First-principles data

- TiTaMoAl (space group P4mm): r2SCAN phonon-limited resistivity at 300 K 35.8 μΩ cm
- AlB2-type YB₂ (space group P6/mmm), -3.6% (0001) biaxial strain: r2SCAN phonon-limited resistivity at 300 K 12.7 μΩ cm; vs experiment: unstrained YB2 (P6/mmm): resistivity 39 μΩ cm (298 K)
- TiAl₃ (space group I4/mmm), constrained to the VAl₃ lattice: r2SCAN phonon-limited resistivity at 300 K 8.1 μΩ cm; vs experiment: TiAl3 (I4/mmm): resistivity 20 μΩ cm (film, approximate value)
- rock-salt TiC (space group Fm-3m): r2SCAN phonon-limited resistivity at 300 K 11.8 μΩ cm; vs experiment: resistivity 68 μΩ cm (cubic (A1))
- fluorite-type ScH2 (space group Fm-3m): PBEsol phonon-limited resistivity at 300 K 11.1 μΩ cm
- AuAg₂Sn (space group P6̄m2): PBEsol phonon-limited resistivity at 300 K 8.9 μΩ cm
- β-LiAl (space group Fd-3m), at 10 GPa: PBEsol phonon-limited resistivity at 300 K 29.9 μΩ cm; vs experiment: LiAl (Fd-3m) at ambient pressure: resistivity 21 μΩ cm (295 K)
- TaWN (space group P3m1), constrained to the TaWC lattice: PBEsol (remark: doubtful) phonon-limited resistivity at 300 K 43.4 μΩ cm